- rhombohedral PdAl: r²SCAN+rVV10 bulk modulus B 171 GPa
- 1T-titanium(IV) sulfide: r²SCAN+D4 bulk modulus B 39 GPa; vs expt.: bulk modulus 45.9 GPa
- xilingolite (Pb3Bi2S6): r²SCAN+rVV10 bulk modulus B 51 GPa
- Pd3Se4 (Fd-3m, No. 227): r2SCAN meta-GGA bulk modulus B 96 GPa
- ZnSnO2 (C2/m, No. 12): r2SCAN meta-GGA bulk modulus B 48 GPa
- Hf15NbO32 (P1): r2SCAN meta-GGA bulk modulus B 213 GPa
- TaNbV2Ni2 (Amm2, No. 38): r2SCAN meta-GGA bulk modulus B 216 GPa
- Y5Rh2Te2 (Cmce, No. 64): r2SCAN meta-GGA bulk modulus B 67 GPa
- PbHo2Te4 (P2/m, No. 10): r2SCAN meta-GGA bulk modulus B 36 GPa
- ScHf2Sb (Cmcm, No. 63): GGA-PBEsol bulk modulus B 94 GPa
- Pd6Au3Te (P21/m, No. 11): r2SCAN meta-GGA bulk modulus B 153 GPa
- LiSrAgSiS4 (I-4, No. 82): r2SCAN meta-GGA bulk modulus B 50 GPa
- GdCuIn (P-62m, No. 189): r2SCAN meta-GGA bulk modulus B 80 GPa
- NiAlGe (F-43m, No. 216): r²SCAN+rVV10 bulk modulus B 140 GPa
- Sc2CuSi (P21/m, No. 11): r²SCAN+rVV10 bulk modulus B 99 GPa
- R-phase BFO: r2SCAN meta-GGA bulk modulus B 109 GPa; vs expt.: bulk modulus 100 GPa (powder, synchrotron XRD in a diamond anvil cell at room temperature)